## PmRu₂CP (Cmcm, orthorhombic)
PBEsol results
thermal pressure coefficient at 300 K (PBEsol): 4.01 MPa/K
absolute value of the mean linear thermal expansion coefficient at 300 K (PBEsol): 6.6 ×10⁻⁶ K⁻¹

## Ca₂GaGeN₂ (P4mm, tetragonal)
r²SCAN+rVV10 results
α_sol (flat surface): 46 %
visible light transmittance of a 20 nm thick film: 47 %

## MnBr3 (P-1)
r²SCAN+rVV10, averaged at 300 K results
average hole effective mass: 7.14 m0

## Sb2O2BrCl (P-1)
r2SCAN results
net magnetization: 0.00 μB per atom

## tetradymite-type Sb₂Te₂Se (R3̄m, rhombohedral)
rev-vdW-DF2 results
net magnetization: 0.00 μB per atom

## Ta₂RuPd₂ (Immm, orthorhombic)
PBE results
volumetric mass density: 14.02 g cm⁻³
decomposition energy (negative if stable): 43 meV/atom
cohesion energy: 6.45 eV per atom
electronic DOS g(EF): 0.78 per eV per atom

## monoclinic aluminium niobate (C2/m, monoclinic)
r2SCAN results
volumetric mass density: 4.31 g cm⁻³
decomposition energy (negative if stable): 51 meV/atom
cohesion energy: 6.60 eV per atom

## thorium oxyselenide (P4/nmm, tetragonal)
HSE06 results
calculated bandgap energy: 1.54 eV
measured: band gap = 1.65 eV (single crystal, single-crystal optical absorption)

## CuSbTe (Cmcm, orthorhombic)
rev-vdW-DF2 results
volumetric mass density: 6.70 g cm⁻³
decomposition energy (negative if stable): 82 meV/atom
electronic DOS g(EF): 0.33 per eV per atom

## Ni₅InP (P4/mmm, tetragonal)
r2SCAN results
minimum over directions of the r2SCAN phonon-limited resistivity ρ at 300 K: 8.70 μΩ·cm
resistivity anisotropy ρ_max/ρ_min (r2SCAN): 1.55
electrical resistivity due to phonon scattering at 77 K, calculated with Ziman's formula and the r2SCAN functional: 1.61 μΩ·cm
r2SCAN phonon-limited TCR at 300 K: 0.373 % per K
Drude relaxation time at 300 K (r2SCAN): 46.1 fs
r2SCAN plasma frequency: 3.05 eV

## Y₂GeI₂ (R3̄m, rhombohedral)
vdW-DF3-opt2 results
cell volume per atom: 31.9 Å³ per atom

## MgTi3N4 (R-3m)
PBEsol, at 300 K with vibrations results
PBEsol volume at 300 K including vibrational effects: 9.59 Å³ per atom

## palladium hydride (R3m, rhombohedral)
phonons alone in r²SCAN, at 300 K results
electron mean free path λ at 300 K (r2SCAN): 3.3 nm

## YCBr (C2/m, monoclinic)
r2SCAN results
volumetric mass density: 4.48 g cm⁻³
decomposition energy (negative if stable): -8 meV/atom
cohesion energy: 5.65 eV per atom
electronic DOS g(EF): 0.25 per eV per atom

## Li₆Cd₅ (Ibam, orthorhombic)
PBEsol results
net magnetization: 0.00 μB per atom

## Pb₃Te₂I₂ (R3̄m, rhombohedral)
r²SCAN+rVV10 results
remark: without LO-TO splitting
maximum zone-center phonon frequency (no LO-TO splitting): 124 cm⁻¹

## polonium dioxide (Fm3̄m, cubic)
r2SCAN results
heat of formation: -1.02 eV per atom
measured: formation enthalpy = -60 kcal/mol (298 K)

## silver(I) molybdate (Fd3̄m, cubic)
r2SCAN results
heat of formation: -1.31 eV per atom
measured: formation enthalpy = -200.5 kcal/mol (298 K)

## thorium nitride iodide (P4/nmm, tetragonal)
HSE06 results
calculated bandgap energy: 3.68 eV

## KVMoO₆ (Pnma, orthorhombic)
the Bethe-Salpeter equation (on r²SCAN's bands) results
BSE-calculated electron–hole binding energy of the lowest-lying spin-singlet exciton: 2.054 eV
energy spacing from the lowest singlet exciton (S1) to the first nondark one: 571 meV
exciton singlet–triplet splitting: 194.5 meV

## CsLa₂CuTeSe₃ (Cmcm, orthorhombic)
r2SCAN results
volumetric mass density: 5.41 g cm⁻³
decomposition energy (negative if stable): -2 meV/atom
cohesion energy: 4.55 eV per atom

## Tl₂GeI₄ (P2₁2₁2, orthorhombic)
r2SCAN results
cell volume per atom: 42.2 Å³ per atom

## Na₄HgAs₂ (R3̄m, rhombohedral)
r²SCAN+rVV10 results
volumetric mass density: 3.80 g cm⁻³
decomposition energy (negative if stable): -25 meV/atom
cohesion energy: 2.12 eV per atom

## InSbO4 (P2/c)
r2SCAN results
me*: 0.23 m0

## NaAlSiO₄ (I4̄, tetragonal)
HSE06 results
net magnetization: 0.00 μB per atom

## SrPt3Be2 (P6/mmm)
r2SCAN results
volumetric mass density: 12.27 g cm⁻³
decomposition energy (negative if stable): -48 meV/atom
cohesion energy: 5.30 eV per atom
electronic DOS g(EF): 0.29 per eV per atom

## spinel ZnSc₂S₄
r²SCAN with spin-orbit coupling results
ΔSO (r2SCAN+SOC): 0.089 eV
valence-band-edge spin splitting calculated with r²SCAN: 0.000 meV
Rashba parameter at the VBM (r2SCAN): 0.00 eV Å
r²SCAN spin-splitting energy ΔE at the CBM: 0.000 meV
Rashba parameter at the conduction band minimum (r2SCAN): 0.00 eV Å

## Cs₂Ge₂Br₃Cl₃ (P1, triclinic)
r2SCAN results
net magnetization: 0.00 μB per atom

## V3MoP4 (P-6m2)
PBEsol results
ρel-ph (T = 300 K, lowest-resistivity direction): 21.66 μΩ·cm
ratio of the largest to the smallest principal resistivity: 1.20
resistivity due to phonon scattering at 77 K, calculated with Ziman's formula: 1.68 μΩ·cm
temperature coefficient of the phonon-limited resistivity at 300 K: 0.43 % per K
electron momentum relaxation time at 300 K (Drude model): 25.9 fs
unscreened plasma energy ħω_p calculated with the PBEsol functional: 2.79 eV

## NdIrSi3 (I4mm)
r2SCAN results
cell volume per atom: 17.7 Å³ per atom

## NaTmTi₂O₆ (Pmn2₁, orthorhombic)
r²SCAN+rVV10 results
remark: without LO-TO splitting
maximum zone-center phonon frequency (no LO-TO splitting): 811 cm⁻¹

## Ba₂MgCl₆ (P6̄2m, hexagonal)
r²SCAN+rVV10 results
volumetric mass density: 3.77 g cm⁻³
decomposition energy (negative if stable): 134 meV/atom
cohesion energy: 4.20 eV per atom